Calculated properties

[GGA-PBEsol] zinc-blende gallium arsenide(1 1 0) (#216), 8.0 Å film: surface formation energy = 0.68 J/m² [experiment: surface energy 0.86 J/m² (zinc-blende, (110) face)]
[r²SCAN] alumotantite (aluminum tantalate), neutral oxygen-site vacancy (next to 1 Al and 2 Ta), 48-atom cell, from the pure elements: defect formation energy = 6.98 eV
[LDA] ZrGe2SiO8 (#12): length of lattice vector a = 8.682 Å, length of lattice vector b = 5.910 Å, c-axis length = 4.446 Å
[MACE-MPA-0 (machine-learned potential)] CdZnO2 (P3m1), (11-20) surface, 5.1 Å film: surface formation energy = 0.68 J/m²
[GGA-PBE] TiSnO4(1 0 0) (#119), 7.8 Å film: average nearest-neighbour interatomic distance = 1.929 Å, distance between the top and bottom atomic planes of the slab = 6.549 Å, separation of the closest pair of atoms = 1.780 Å
[MACE-MPA-0 (machine-learned potential)] wurtzite cadmium sulfide (#186), neutral interstitial sulfur, 36-atom cell, Cd-rich (remark: doubtful): defect formation energy = 2.66 eV
[r²SCAN] HfVTi2Si8 (#8): E_f = -0.46 eV per atom
[GGA-PBEsol] FeNiTe2 (P-3m1): electronic density of states near the Fermi level (within about 0.2 eV) = 0.943 states/eV per atom, Fermi-surface average of vF = 3.016 10⁵ m/s
[r²SCAN] GaAlN2 (P3m1), Ge substituting for Al (site 2 of 2), 1 in 8: length of lattice vector a = 3.160 Å, c-axis length = 10.24 Å, average distance from the dopant site to its 4 nearest neighbors = 1.962 Å, change in average atomic volume = 1.662 %
[GGA-PBE] Ti2WNbSi4 (Pmm2): cell volume per atom = 15.2 Å³ per atom
[PET-MAD-S 1.6 (machine-learned potential)] TaSiC2 (P63mc), neutral Ta-on-Si antisite, 32-atom cell, from the pure elements: defect formation energy = -0.16 eV
[rVV10] cobalt diarsenide(0 0 1) (#14), 10.6 Å film: work function = 4.90 eV
[GGA-PBEsol] FePtNi6 (#123), palladium substituting for platinum, 1 in 4: electronic density of states near the Fermi level (within about 0.4 eV) = 1.216 states/eV per atom, spin polarization P close to the Fermi level = -47.28 %, M_tot per cell = 26.84 μ_B, largest on-site spin moment = 2.808 μ_B
[GGA-PBE] PrHg2 (P6/mmm) (remark: not the ground state): length of lattice vector a = 5.141 Å, c-axis length = 3.376 Å, theoretical density = 11.65 g/cc, average nearest-neighbour interatomic distance = 3.104 Å, separation of the closest pair of atoms = 2.968 Å
[HSE06@PBE] wurtzite magnesium selenide(11-20) (#186), 10.5 Å film: calculated minimum direct energy gap = 3.737 eV [experiment: bulk MgSe (zinc blende, F-43m): band gap 4.05 eV (300 K)]
[GGA-PBE] ordered InTe0.5Se0.25S0.25, ultrathin sheet: ionization potential = 5.65 eV
[GGA-PBE] MgZn5O6 (#146), neutral oxygen-site vacancy (site 1 of 4), 24-atom cell, from the pure elements: defect formation energy = 4.19 eV
[r2SCAN+D3(BJ)] Li2MgPb(0001) (#194), 4.3 Å film: ionization potential = 2.81 eV
[GGA-PBEsol] rock-salt aluminum arsenide (#225), cadmium substituting for aluminum, 1 in 16: electronic density of states near the Fermi level (within about 0.4 eV) = 0.393 states/eV per atom
[PET-OMat-S (machine-learned potential)] vacancy-ordered double perovskite Cs2SnBr6 (Fm-3m): cell volume per atom = 39.8 Å³ per atom
[PBE+D3(BJ)] HfNbS4 (#10), antimony substituting for niobium, 1 in 4: electronic density of states near the Fermi level (within about 0.4 eV) = 0.274 states/eV per atom
[GGA-PBEsol] ordered Cd0.5Hg0.5S0.5Se0.5 (#160), arsenic substituting for selenium, 1 in 7: length of lattice vector a = 4.229 Å, c-axis length = 20.77 Å, average distance from the dopant site to its 4 nearest neighbors = 2.564 Å, change in average atomic volume = -0.223 %
[GGA-PBEsol] Nb2AlC MAX phase: cell volume per atom = 14.3 Å³ per atom
[GGA-PBE] SnGeSi2O8 (P1): electron effective mass m* = 0.69 m0
[vdW-DF] La5YO9 (#156), barium substituting for lanthanum (site 4 of 5), 1 in 15: M_tot per cell = 0.927 μ_B, largest on-site spin moment = 0.080 μ_B
[LDA] ordered Ta0.5Nb0.5WO4(0 1 0) (#65), 3.5 Å film: surface formation energy = 1.69 J/m²
[GGA-PBEsol] α-quartz germanium dioxide: cell volume per atom = 13.7 Å³ per atom [experiment: volume 13.53 Å³/atom (diffraction)]
[PBE+D3(BJ)] Mo2S2SeTe (P3m1), neutral Te vacancy, 24-atom cell: average outward breathing displacement of the defect's nearest neighbours = -0.055 Å, greatest distance moved by any host atom = 0.086 Å
[MACE-MPA-0 (machine-learned potential)] Ag3Cu3In2 (#25): E_f = 0.03 eV per atom
[GGA-PBEsol] TlSe-type thallium indium diselenide(1 0 1), 7.8 Å film: surface formation energy = 0.47 J/m²
[r²SCAN] ordered Zr0.5Ti0.5O2 (#31): calculated energy band gap = 3.81 eV [experiment: Zr0.5Ti0.5O2 (alloy, Pbcn): band gap 3.65 eV (diffuse reflectance at room temperature)]
[HSE06@PBE] CdHg2Zn3Se6(0 1 0) (#8), 6.3 Å film: calculated energy band gap = 2.06 eV